- Fe2Ir (C2/m), (110) surface, 7.9 Å film: PBEsol electronic DOS in a window of about ±0.2 eV centered on the Fermi energy 1.352 states/eV per atom, spin polarization P close to the Fermi level -2.19 %, maximum local spin moment 2.856 μ_B
- Pd$_{4}$Cu$_{3}$In$_{2}$ (No. 12), (100) slab, 8.0 Å film: PBEsol electronic DOS in a window of about ±0.2 eV centered on the Fermi energy 0.461 states/eV per atom
- Ti$_{2}$Mo$_{2}$Rh (No. 139): HSE06 electronic DOS in a window of about ±0.2 eV centered on the Fermi energy 0.265 states/eV per atom
- LaY$_{2}$In$_{3}$ (No. 123), (110) slab, 10.6 Å film: PBEsol electronic DOS in a window of about ±0.2 eV centered on the Fermi energy 0.719 states/eV per atom
- Mg2Rh2Zn (P4/mbm): r²SCAN+D3(BJ)-ATM (remark: doubtful) electronic DOS in a window of about ±0.2 eV centered on the Fermi energy 0.573 states/eV per atom
- Y$_{4}$NbN$_{5}$ (No. 79), (110) slab, 10.6 Å film: r2SCAN electronic DOS in a window of about ±0.2 eV centered on the Fermi energy 0.353 states/eV per atom
- Pt$_{8}$Ag (No. 162), (10$\bar{1}$0) slab, 8.3 Å film: PBEsol electronic DOS in a window of about ±0.2 eV centered on the Fermi energy 1.723 states/eV per atom
- Ga3NPSb (Imm2), (100) surface, 3.7 Å film: HSE03 electronic DOS in a window of about ±0.2 eV centered on the Fermi energy 0.168 states/eV per atom
- Pt$_{4}$AgCu$_{5}$, film with its surfaces parallel to the (101) planes, about 8 Å thick ({501} on the underlying tetragonal axes), with Ni for the outermost Cu: PBEsol electronic DOS in a window of about ±0.2 eV centered on the Fermi energy 0.973 states/eV per atom, spin polarization P close to the Fermi level -13.65 %, maximum local spin moment 0.574 μ_B
- Ag9Cu (P4/m), (110) surface, 9.0 Å film: LDA electronic DOS in a window of about ±0.2 eV centered on the Fermi energy 0.306 states/eV per atom
- V$_{5}$Se$_{4}$ (No. 87), (101) slab, 12.3 Å film: r²SCAN+SOC (remark: doubtful: the cells may differ in a second way, such as a distortion that only some of them made, so their differences needn't come from the stated change) electronic DOS in a window of about ±0.2 eV centered on the Fermi energy 0.610 states/eV per atom
- Sc$_{6}$PtSe$_{2}$ (No. 189): HSE12s electronic DOS in a window of about ±0.2 eV centered on the Fermi energy 0.828 states/eV per atom
- Hf$_{4}$RuZn$_{3}$ (No. 123), (110) slab, 11.5 Å film: r2SCAN electronic DOS in a window of about ±0.2 eV centered on the Fermi energy 0.668 states/eV per atom
- NpS (No. 225): PBEsol+SOC electronic DOS in a window of about ±0.2 eV centered on the Fermi energy 2.609 states/eV per atom, maximum local spin moment 2.892 μ_B, magnitude of the largest atomic orbital magnetic moment 2.736 μ_B [experiment: ordered moment = 0.7 μB (for Np)]
- Ti4O5 (I4/m), (001) surface, 6.2 Å film: PBEsol electronic DOS in a window of about ±0.2 eV centered on the Fermi energy 0.482 states/eV per atom
- MnFe$_{4}$PtNi$_{2}$ (No. 8): r2SCAN electronic DOS in a window of about ±0.2 eV centered on the Fermi energy 0.700 states/eV per atom, spin polarization P close to the Fermi level -54.38 %, maximum local spin moment 3.602 μ_B
- Y$_{4}$IrAg$_{3}$ (No. 123): MVS electronic DOS in a window of about ±0.2 eV centered on the Fermi energy 0.813 states/eV per atom
- Zr$_{4}$RhGa (No. 97): r2SCAN electronic DOS in a window of about ±0.2 eV centered on the Fermi energy 0.777 states/eV per atom
- Hf$_{5}$In (No. 189), (10$\bar{1}$0) slab, 4.7 Å film: r2SCAN electronic DOS in a window of about ±0.2 eV centered on the Fermi energy 1.811 states/eV per atom
- Ti$_{4}$CuZn, film with its surfaces parallel to the (110) planes, about 10 Å thick, with Ag for the outermost Cu: r2SCAN electronic DOS in a window of about ±0.2 eV centered on the Fermi energy 0.731 states/eV per atom, spin polarization P close to the Fermi level 13.02 %, maximum local spin moment 1.160 μ_B
- FePd$_{2}$Au (No. 123), (110) slab, 7.8 Å film: HSE12s electronic DOS in a window of about ±0.2 eV centered on the Fermi energy 0.242 states/eV per atom, spin polarization P close to the Fermi level 0.02 %, maximum local spin moment 3.612 μ_B
- TiBi2 (I4/mcm): MVS electronic DOS in a window of about ±0.2 eV centered on the Fermi energy 0.396 states/eV per atom
- K$_{2}$VBr$_{6}$ (No. 225), (111) slab, 17.6 Å film: r²SCAN+D3(BJ)-ATM (remark: doubtful: the run may have ended in a false, metastable or unconverged electronic or spin state) electronic DOS in a window of about ±0.2 eV centered on the Fermi energy 0.524 states/eV per atom, spin polarization P close to the Fermi level 99.71 %
- Hf$_{6}$Sb$_{2}$As (No. 189), (10$\bar{1}$0) slab, 12.9 Å film: vdW-DF (remark: doubtful: the cells may differ in a second way, such as a distortion that only some of them made, so their differences needn't come from the stated change) electronic DOS in a window of about ±0.2 eV centered on the Fermi energy 0.655 states/eV per atom
- Au$_{2}$Sn$_{2}$Sb (No. 36), (010) slab, 18.8 Å film: r2SCAN electronic DOS in a window of about ±0.2 eV centered on the Fermi energy 0.427 states/eV per atom
- PdNiSb (No. 216): WC electronic DOS in a window of about ±0.2 eV centered on the Fermi energy 0.655 states/eV per atom, mean magnitude of the group velocity on the Fermi surface 6.543 10⁵ m/s
- Nb$_{2}$FeGa$_{3}$ (No. 194), (10$\bar{1}$0) slab, 8.7 Å film: HSE06 electronic DOS in a window of about ±0.2 eV centered on the Fermi energy 0.311 states/eV per atom, spin polarization P close to the Fermi level -9.17 %
- CaCo2Sn2 (I4/mmm), (100) surface, 8.3 Å film: PBEsol electronic DOS in a window of about ±0.2 eV centered on the Fermi energy 0.976 states/eV per atom, spin polarization P close to the Fermi level -32.64 %, maximum local spin moment 1.318 μ_B
- Ti$_{2}$WMoC$_{4}$ (No. 160): r2SCAN electronic DOS in a window of about ±0.2 eV centered on the Fermi energy 0.339 states/eV per atom
- CoPt$_{8}$ (No. 139), (100) slab, 8.2 Å film: vdW-DF2 electronic DOS in a window of about ±0.2 eV centered on the Fermi energy 1.584 states/eV per atom, spin polarization P close to the Fermi level -22.47 %, maximum local spin moment 1.954 μ_B
- Ca$_{2}$Pd$_{4}$InSn (No. 164): rMS-RPBEl electronic DOS in a window of about ±0.2 eV centered on the Fermi energy 0.467 states/eV per atom
- IrZn2Ge (P63/mmc): PBEsol electronic DOS in a window of about ±0.2 eV centered on the Fermi energy 0.199 states/eV per atom